Computed values

1. Ta₅Ge₃ (space group I4/mcm): LAK volume 17.0 Å3/atom
2. alpha-iron tetraphosphide: optB88-vdW volume 14.7 Å3/atom; vs experiment: FeP4 (C2221): volume = 14.13 Å³/atom (diffraction)
3. B1 barium monosulfide: revTPSS volume 33.0 Å3/atom; vs experiment: volume = 32.58 Å³/atom (diffraction)
4. molybdenum oxide dichloride (MoOCl₂) (space group C2/m): RPBE (remark: it relaxed far from the starting structure) volume 24.9 Å3/atom